DFT results

crystal & symmetry & case & method & remark & calculated energy gap [eV] & experiment \\
\hline
AlInO$_{3}$ & R32 & -4.5% (0001) biaxial strain & LDA & - & 2.91 & - \\
SnZrHfS$_{6}$ & P3m1 & +1.5% (0001) biaxial strain & HSE06@PBE & - & 1.77 & - \\
aluminum nitride & P-6m2 & - & HSE06@PBE & - & 1.27 & AlN (wurtzite, P63mc): band gap = 6.2 eV (298 K) \\
Sn$_{3}$S$_{2}$Se & P-3m1 & shear strain of +5.4% between the [0001] and [1-100] directions & r2SCAN & - & 0.00 & - \\
Nb$_{3}$GeS$_{4}$O & P-6m2 & - & PBE & - & 0.00 & - \\
D019 SnV$_{3}$ & - & at 2 gigapascals & PBEsol & - & 0.00 & SnV3 (Pm-3n) at ambient pressure: band gap = 0 eV (a metal, no gap) \\
lead selenide & - & two-dimensional crystal & HSE06@PBE & - & 1.59 & - \\
ScGaO$_{3}$ & R32 & - & PBEsol0 & - & 6.32 & - \\
SbAsN2 & - & sheet, +0.75% biaxial strain in its plane & revPBE & - & 1.83 & - \\
ordered Mg$_{0.5}$Cd$_{0.5}$S$_{0.5}$Se$_{0.5}$ & R3m & constrained to the MgPbSSe lattice & HSE06@PBE & - & 1.37 & - \\
ordered MoS$_{0.25}$Se$_{1.75}$ & Cm & [010] axis strained uniaxially by -1.6% & LDA & - & 0.68 & - \\
ScGaN2 & R-3m & - & r2SCAN & - & 1.84 & - \\
AlSc$_{3}$Ge & Pm-3m & - & HSE06 & - & 0.00 & - \\
alpha-gallium & - & [010] axis strained uniaxially by -1% & PW91 & - & 0.00 & unstrained Ga (Cmce): band gap = 0 eV (a metal, no gap) \\
Cs$_{2}$Rb$_{2}$PCl & R-3m & - & WC & doubtful: the gap is so narrow that the bands may be crossed or inverted & 0.03 & - \\
ordered In$_{0.75}$Ga$_{0.25}$P & P-43m & - & GLLB-SC & - & 1.71 & In0.75Ga0.25P (P63mc): band gap = 1.6 eV (nanostructure, 10 K, photoluminescence assigned to band-to-band emission) \\